- titanite-type CaSi2O5 (C2/c): BLYP cell parameter a 6.505 Å, lattice constant b 8.520 Å, lattice parameter c 6.685 Å, lattice angle β 113.91 ° [measured: a = 6.342 Å (single crystal, single-crystal X-ray diffraction at room pressure, on the paper's own axes)]
- B1 LaP: vdW-DF-cx cell parameter a 5.993 Å [measured: a = 6.01 Å (rock-salt)]
- Eu1 Se2 (I4/mcm): vdW-DF3-opt2 cell parameter a 6.318 Å, lattice parameter c 7.556 Å [measured: a = 6.396, c = 7.859 Å (tetragonal, single crystal, 273 K, single-crystal X-ray diffraction)]
- Ag1 K2 S4 V1 (Fddd): revTPSS cell parameter a 5.747 Å, lattice constant b 13.119 Å, lattice parameter c 22.591 Å [measured: a = 5.807, b = 12.939, c = 22.296 Å (diffraction, on the paper's own axes)]
- CsCl-type ErAu: r2SCAN+D4 cell parameter a 3.525 Å [measured: a = 3.527 Å (diffraction)]
- CaC2-type LuC2 (I4/mmm): BLYP cell parameter a 3.645 Å, lattice parameter c 6.082 Å [measured: a = 3.563, c = 5.964 Å (CaC2 type, 297 K, neutron diffraction)]
- PrRu4P12 (Im-3): B3LYP cell parameter a 8.159 Å [measured: a = 8.049 Å (skutterudite)]
- Bi2 Nb2 O9 Sr1 (Cmc2$_1$): r²SCAN cell parameter a 24.981 Å, lattice constant b 5.573 Å, lattice parameter c 5.591 Å [measured: a = 25, b = 5.506, c = 5.506 Å (diffraction, on the paper's own axes)]
- SmPd2Al3 (P6/mmm): MS2 cell parameter a 5.381 Å, lattice parameter c 4.206 Å [measured: a = 5.413, c = 4.2 Å (diffraction)]
- L21 Pd$_2$HfAl: r2SCAN-L cell parameter a 6.408 Å [measured: a = 6.376 Å (L2_1 Heusler, polycrystal, powder XRD)]
- rock-salt CaTe: revTPSS cell parameter a 6.376 Å [measured: a = 6.345 Å (rocksalt)]
- cotunnite-type SrH$_2$: r²SCAN cell parameter a 6.347 Å, lattice constant b 3.842 Å, lattice parameter c 7.301 Å [measured: a = 6.361, b = 3.857, c = 7.303 Å (293 K, diffraction, on the paper's own axes)]
- Hf1 Rh1 (Pm$\bar{3}$m): HSE06+D3 cell parameter a 3.213 Å [measured: a = 3.227 Å (CsCl type, X-ray diffraction)]
- FeI2 (P-3m1): optB88-vdW cell parameter a 4.007 Å, lattice parameter c 6.686 Å [measured: a = 4.04, c = 6.75 Å (CdI2 type)]
- Cs1 I3 Sn1 (Pnma): AM05 (remark: it relaxed far from the starting structure) cell parameter a 8.835 Å, lattice constant b 12.375 Å, lattice parameter c 8.591 Å [measured: a = 10.35, b = 4.763, c = 17.684 Å (300 K, diffraction, on the paper's own axes)]
- alpha-MoO3 (Pnma): r2SCAN+D4 cell parameter a 13.993 Å, lattice constant b 3.673 Å, lattice parameter c 3.912 Å [measured: a = 3.97, b = 13.86, c = 3.71 Å (orthorhombic alpha, Pbnm setting, X-ray diffraction, on the paper's own axes)]
- Co3Al2Si3O12 (Ia-3d): vdW-DF-cx cell parameter a 11.449 Å [measured: a = 11.459 Å (diffraction)]
- bcc K: MS2 cell parameter a 5.292 Å [measured: a = 5.344 Å]
- YFe3 (R-3m): DFT-LDA cell parameter a 4.893 Å, lattice parameter c 23.580 Å [measured: a = 5.133, c = 24.6 Å (PuNi3 type)]
- Br2 Mg1 (P$\bar{3}$m1): revTPSS (remark: it relaxed far from the starting structure) cell parameter a 3.852 Å, lattice parameter c 7.923 Å [measured: a = 3.81, c = 6.26 Å (powder X-ray diffraction)]
- Ce1 Ru4 Sb12 (Im$\bar{3}$): BLYP cell parameter a 9.581 Å [measured: a = 9.272 Å]
- Cr5 Si3 (I4/mcm): rVV10 cell parameter a 9.099 Å, lattice parameter c 4.593 Å [measured: a = 9.19 Å (tI32)]
- C14 YOs2 (P63/mmc): GGA-PBEsol cell parameter a 5.260 Å, lattice parameter c 8.784 Å [measured: a = 5.307, c = 8.786 Å (MgZn2 type (C14))]
- Ge3 Lu5 (P6$_3$/mcm): BEEF-vdW cell parameter a 8.316 Å, lattice parameter c 6.230 Å [measured: a = 8.24, c = 6.17 Å (hexagonal)]
- delta-CsPbI$_3$ (Pnma): vdW-DF2 cell parameter a 10.840 Å, lattice constant b 4.996 Å, lattice parameter c 18.319 Å [measured: a = 10.455, b = 4.801, c = 17.773 Å (powder X-ray diffraction, on the paper's own axes)]
- Cl1 K1: PBE0 cell parameter a 6.340 Å [measured: a = 6.29 Å (face-centered cubic, powder)]
- GdC2 (I4/mmm): r²SCAN cell parameter a 3.723 Å, lattice parameter c 6.266 Å [measured: a = 3.718, c = 6.275 Å (diffraction)]
- RbBO2 (R-3c): optB88-vdW cell parameter a 13.238 Å, lattice parameter c 7.558 Å [measured: a = 13.157, c = 7.743 Å (293 K)]
- hexagonal FeGe: RPBE cell parameter a 4.996 Å, lattice parameter c 4.111 Å [measured: a = 4.983, c = 4.049 Å (B35 (CoSn-type) kagome, above CDW transition, single crystal, 150 K, synchrotron single-crystal XRD)]
- B2 YRh: r2SCANh cell parameter a 3.413 Å [measured: a = 3.41 Å (CsCl type, 298 K)]
- Ba3 Bi2 O9 Te1 (P$\bar{3}$c1): B3LYP cell parameter a 6.262 Å, lattice parameter c 15.058 Å [measured: a = 6.183, c = 14.864 Å (diffraction)]
- Ba2 In1 Se5 Y1 (Cmc2$_1$): rVV10 cell parameter a 4.321 Å, lattice constant b 19.031 Å, lattice parameter c 13.445 Å [measured: a = 4.252, b = 18.74, c = 13.271 Å (153 K, diffraction, on the paper's own axes)]